Computed values

crystal & symmetry & theory & remark & volume [Å³/atom] & expt. \\
\hline
tetragonal Fe$_{4}$Pt$_{3}$Ni & P4/mmm & r²SCAN & - & 13 & - \\
Sc4Ti2Zn7 & R3m & MACE-MPA-0 (machine-learned potential) & - & 17 & - \\
monoclinic FeCr$_{2}$S$_{4}$ & C2/m & GGA-PBEsol & - & 13 & FeCr2S4 (Fd-3m): volume 17.83 Å³/atom (diffraction) \\
B2 NiMn & Pm$\bar{3}$m & MEAM (force field) & - & 12 & volume 13.23 Å³/atom (diffraction) \\
AuSb & Fm-3m & GGA-PBEsol & - & 23 & - \\
tetragonal Ca$_{4}$Ru$_{4}$BC$_{3}$ & I4mm & PET-MAD-S 1.6 (machine-learned potential) & - & 19 & - \\
tetragonal V$_{4}$N$_{3}$ & I4/mmm & GGA-PBEsol & - & 9 & - \\
orthorhombic CsAlH$_{2}$ & Cmcm & r²SCAN & - & 24 & - \\
cubic PuS & Fm$\bar{3}$m & MACE-MPA-0 (machine-learned potential) & - & 22 & volume 21.27 Å³/atom (diffraction) \\
Sc2TeS & P63/mmc & GGA-PBEsol & - & 20 & - \\
PbGeN6Br2 & #6 & HSE06 & doubtful: it relaxed to a cell whose proportions differ from the given one's by over 8% & 19 & - \\
monoclinic Si$_{6}$CSn$_{2}$Ge$_{3}$ & C2 & r²SCAN & - & 21 & - \\
tetragonal BaAg$_{2}$GaSn & P4/nmm & r²SCAN+SOC & - & 25 & - \\
hexagonal Cu$_{3}$Ge & P6$_{3}$/mmc & HSE06 & - & 13 & - \\
rhombohedral Ga$_{2}$PAs & R$\bar{3}$m & PET-OMAD-S (machine-learned potential) & - & 22 & - \\
trigonal ZrW$_{2}$O$_{8}$ & P$\bar{3}$m1 & r²SCAN+D3(BJ) & - & 16 & ZrW2O8 (P213): volume 17.44 Å³/atom (diffraction) \\
rhombohedral YScO$_{3}$ & R$\bar{3}$ & HSE06 & - & 13 & - \\
Cu3AgAl3 & P1 & GGA-PBEsol & - & 14 & - \\
cubic BaSrSnBiO$_{6}$ & F$\bar{4}$3m & r²SCAN & - & 15 & - \\
monoclinic TeAsI & P2$_{1}$/m & MACE-MPA-0+D3(BJ) (machine-learned potential) & - & 32 & - \\
AgCuO2 & P21/c & r²SCAN & - & 12 & volume 11.88 Å³/atom (diffraction) \\
ZrPdSn & Pnma & MACE-MPA-0 (machine-learned potential) & doubtful: it relaxed to a cell whose proportions differ from the given one's by over 8% & 19 & ZrPdSn (F-43m): volume 21.05 Å³/atom (diffraction) \\
Fe3Co3Pt2Ni2 & P4mm & EAM (force field) & doubtful: it relaxed to a cell whose proportions differ from the given one's by over 8% & 12 & - \\
rhombohedral NbIr$_{3}$ & R$\bar{3}$m & HSE06 & - & 15 & NbIr3 (Pm-3m): volume 14.72 Å³/atom (diffraction) \\